{"formula": "PdNiSn₄", "sg": "P4/mmm", "case": "(1 0 1) face, 3.7 Å thick layer", "xc": "PBEsol+DMFT", "calculated Eg [eV]": 0.00}
{"formula": "CaMgGe", "sg": "Pnma", "case": "(0 0 1) face, 4.1 Å thick layer", "xc": "MS-B86bl", "calculated Eg [eV]": 0.48}
{"formula": "ordered Sn₀.₂₅Ge₀.₅Si₀.₂₅C", "sg": "I-4", "xc": "vdW-DF3-opt1", "calculated Eg [eV]": 1.60}
{"formula": "BeZnS₂", "sg": "Cm", "case": "(0 1 0) face, 5.4 Å thick layer", "xc": "HSE", "calculated Eg [eV]": 3.48}
{"formula": "PtCu2Al2", "sg": "P3m1", "xc": "HISS+SOC", "calculated Eg [eV]": 0.00}
{"formula": "BN", "sg": "P-6m2", "xc": "rev-vdW-DF2", "calculated Eg [eV]": 4.33, "measured": "optical gap = 6.04 eV (deep-UV cryogenic micro-photoluminescence of the exciton)"}
{"formula": "BaPdAg₂", "sg": "R-3m", "case": "(11-20) face, 4.6 Å thick layer", "xc": "GGA-PBEsol", "calculated Eg [eV]": 0.00}
{"formula": "MoPd2", "sg": "Cmcm", "case": "(001) surface, 11.1 Å film", "xc": "HSE", "calculated Eg [eV]": 0.00}
{"formula": "Ba₄Zn₂N₂AsP", "sg": "Pm", "xc": "GGA-PBEsol", "calculated Eg [eV]": 0.60}
{"formula": "RuCuZn2", "sg": "R-3m", "case": "(10-10) surface, 7.7 Å film", "xc": "r²SCAN", "calculated Eg [eV]": 0.00}
{"formula": "KTe", "sg": "P6₃/mmc", "case": "(11-20) face, 5.6 Å thick layer", "xc": "HSE", "calculated Eg [eV]": 1.86}
{"formula": "Ga2BAs2Sb", "sg": "Imm2", "case": "(100) surface, 3.9 Å film", "xc": "HSEsol+SOC", "calculated Eg [eV]": 2.01}
{"formula": "ordered CuFeCoSn₀.₅Ge₁.₅", "sg": "Pmm2", "xc": "r²SCAN", "calculated Eg [eV]": 0.00}
{"formula": "MgMnF4", "sg": "C2/c", "case": "(001) surface, 7.3 Å film", "xc": "r2SCAN+rVV10", "calculated Eg [eV]": 3.33}
{"formula": "Mn₃Ge₂", "sg": "R-3m", "xc": "r²SCAN", "calculated Eg [eV]": 0.00}
{"formula": "VFeGa", "case": "slab model of the (110) surface, ~10 Å thick, outermost Ga replaced by Al", "xc": "GGA-PBEsol", "calculated Eg [eV]": 0.00}
{"formula": "LaPd2Sn2", "sg": "C2/m", "case": "(010) surface, 6.8 Å film", "xc": "HSE", "calculated Eg [eV]": 0.00}
{"formula": "Ni3C", "sg": "P6322", "case": "(11-20) surface, 4.5 Å film", "xc": "r²SCAN", "calculated Eg [eV]": 0.00}
{"formula": "LaCsSTe", "sg": "R3m", "xc": "GGA-PBEsol", "calculated Eg [eV]": 1.53}
{"formula": "LaYRuPd", "sg": "F-43m", "case": "(1 1 0) face, 9.9 Å thick layer", "xc": "HSE", "calculated Eg [eV]": 0.00}
{"formula": "Sr₄Te₃", "sg": "R-3m", "xc": "HSE", "calculated Eg [eV]": 0.00}
{"formula": "HfSe5", "sg": "Cmcm", "xc": "SCAN", "calculated Eg [eV]": 0.00}
{"formula": "ordered In₀.₆Al₀.₄As₀.₂Sb₀.₈", "sg": "I-4m2", "case": "(1 0 0) face, 4.5 Å thick layer", "xc": "HSE", "calculated Eg [eV]": 1.21}
{"formula": "RuRh₂Pt₆", "sg": "C2/m", "xc": "HSE03", "calculated Eg [eV]": 0.00}
{"formula": "RuAsS", "sg": "P21", "xc": "r²SCAN", "calculated Eg [eV]": 1.15, "measured": "RuAsS (arsenopyrite type, P21/c): optical gap = 1.2 eV (298 K, approximate, diffuse reflectance)"}
{"formula": "Y3Ge2", "sg": "P4/mbm", "case": "(101) surface, 3.7 Å film", "xc": "AM05", "calculated Eg [eV]": 0.00}
{"formula": "Ti₄Rh₅Al", "sg": "P4/mmm", "case": "(1 1 0) face, 8.2 Å thick layer", "xc": "HSE", "calculated Eg [eV]": 0.00}
{"formula": "In5P3S3", "sg": "Pmm2", "xc": "LDA", "calculated Eg [eV]": 0.59}
{"formula": "Ti₅Ru₃", "case": "slab model of the (110) surface, ~9 Å thick, outermost Ru replaced by Mn", "xc": "HSE", "calculated Eg [eV]": 0.00}
{"formula": "Ag2AlBO4", "sg": "I-4", "case": "(100) surface, 12.0 Å film", "xc": "GGA-PBEsol", "calculated Eg [eV]": 0.83}
{"formula": "ordered Sr₀.₅Ca₀.₅CrO₄", "sg": "I-4m2", "case": "(1 0 0) face, 7.4 Å thick layer", "xc": "HSE", "calculated Eg [eV]": 4.21}
{"formula": "Sr₃Al₂Sn₂", "sg": "Immm", "case": "(1 0 0) face, 8.9 Å thick layer", "xc": "HSE", "calculated Eg [eV]": 0.00}